Computed values

At the r²SCAN+rVV10 level, AgI (silver iodide) (space group No. 194) (remark: without LO-TO splitting) shows a top optical phonon of 109 cm-1. When AgI (P63mc) is measured, the highest zone-centre phonon is 112 cm⁻¹ (nanostructure, Raman scattering). At the PBEsol level, ordered Sr0.25Ca0.75ZrO3 (space group No. 105) shows a net moment of 0.0 μB/atom. At the r2SCAN level, padmaite (BiPdSe) shows a net moment of 0.0 μB/atom. According to r2SCAN, NiCuSb (space group No. 129) has a volume of 15 Å³/atom. According to r2SCAN, Mg4ScO4N (space group No. 87) has a theoretical Kane energy of the transition across the least direct gap of 0.22 eV. At the HSE06 level, YSc3(BO3)4 (space group No. 155) shows a theoretical band gap of 6.6 eV. At the r²SCAN+rVV10 level, CaSiH (space group No. 166) shows a volume of 17 Å³/atom. According to anisotropic Eliashberg theory in PBEsol, MoGaB (space group Cmcm) has a superconducting temperature by anisotropic Eliashberg theory of 0.0 K. According to r²SCAN+rVV10, Ti(SeO3)(SeO4) (space group No. 143) has a theoretical band gap of 3.2 eV. According to r²SCAN+rVV10, ordered In0.25Ga0.75Se (space group No. 6) has a volume of 26 Å³/atom. At the r²SCAN+rVV10 level, Ba2BeP2 (space group Ibam) shows a Fröhlich coupling α of the electrons of 0.90, a binding of the electrons' large polaron of 28.5 meV, a mean energy of the longitudinal polar phonons of 32 meV and a static permittivity behind the polarons of 19.2. At the r2SCAN level, NaTiTaS4 (space group No. 10) shows a density of 4.43 g/cm³, an energy above competing phases of 60 meV/atom, a cohesive energy of 5.07 eV/atom and a states at Fermi level of 0.48 per eV per atom. According to r2SCAN, LaNiC2 (space group Cc) has a phonon-limited resistivity at 300 K along the best direction in r2SCAN of 76.27 μΩ cm, a ratio of the highest to the lowest resistivity by direction in r2SCAN of 2.04, a phonon-limited resistivity at 77 K by Ziman's formula in r2SCAN of 10.15 μΩ cm, a rise of the phonon-limited resistivity with temperature at 300 K in r2SCAN of 0.422 % per K, a Drude lifetime of the electrons at 300 K in r2SCAN of 8.7 fs and a plasma energy in r2SCAN of 2.25 eV. At the r²SCAN+rVV10 level, Ta2OsPdSn2 (space group P-4m2) shows a volume of 20 Å³/atom. According to PBEsol, LaTiSi3 (space group No. 194) has a phonon-limited resistivity at 300 K of 26 μΩ cm. At the r2SCAN level, hexagonal LaBr3 (space group P63/m) shows an energy of formation of -2.3 eV/atom. Experimentally, it has a formation enthalpy of -218.7 kcal/mol. At the PBEsol level, Li12Zn3Al3Sn2 (space group R3m) shows an energy of formation of -0.3 eV/atom. According to HSE06, MnGeP2 (manganese germanium diphosphide) (space group No. 122) has a theoretical band gap of 1.8 eV. According to r²SCAN+rVV10, Li5NBr2 (space group No. 71) has a net moment of 0.0 μB/atom. At the r2SCAN level, Sr2PdH4 (space group Pnma) shows a density of 4.68 g/cm³ and an energy above competing phases of 1 meV/atom. According to PET-MAD, anharmonic (SCPH), on a structure that the potential relaxed and DFT didn't, Al2SnAs2 (space group No. 62) (temperature: 300) has a lowest static frequency in the superlattice at 300 K by SCPH in a learned potential of 18 cm⁻¹, a static frequency of the softest mode that doubles the cell at 300 K by SCPH in a learned potential of 18 cm⁻¹, an anharmonicity σ, with zero-point motion, at 300 K by SCPH in a learned potential of 0.19, a vibrational free energy at 300 K by SCPH in a learned potential of -9.9 meV per atom and a temperature from which it is stable by SCPH in a learned potential of 0.0 K. At the HSE06 level, scheelite lutetium orthovanadate shows a theoretical band gap of 4.2 eV. In the lab, LuVO4 (I41/amd) shows a band gap of 3.87 eV (luminescence excitation spectra). According to r2SCAN, Nd3CuGeO7 (space group No. 173) has an energy of formation of -2.8 eV/atom. At the HSE06 level, LaBr4O2(ClO2) (space group Pc) shows a theoretical band gap of 2.7 eV. According to r2SCAN, LuPd2Zn (space group No. 225) has a volume of 17 Å³/atom. At the r²SCAN, for the best-conducting or the mean polarisation level, Y2CuO2 (space group I4/mmm) shows an energy of the lowest plasmon for the best-conducting or the mean polarisation of 1.98 eV. At the a learned potential, at 300 K with vibrations, on a structure that the potential relaxed and DFT didn't level, Ca2Pd3Ge4 (space group No. 63) shows a volume at 300 K with vibrations by a learned potential of 19.31 Å³ per atom. At the r²SCAN+rVV10 level, Hg4TaCl6 (space group No. 162) shows a least plasma energy over polarisations of 0.30 eV, a share of sunlight that a flat surface absorbs of 46 %, a plasmonic quality −ε1/ε2 at 633 nm of 0.53, a reflectance at 633 nm of 57 %, a transmittance of daylight through a film 10 nm thick of 86 % and a contrast of the reflectance between polarisations at 633 nm of 56 points. At the PBEsol level, Hf6PbSn (space group No. 200) shows an energy of formation of -0.2 eV/atom. At the r²SCAN+rVV10 level, AcGaO3 (space group No. 160) shows a net moment of 0.0 μB/atom. According to r2SCAN, LiZn2 (space group No. 141) has a volume of 14 Å³/atom. According to r2SCAN, TlReO4 (thallium perrhenate) (space group No. 121) has an energy of formation of -1.6 eV/atom.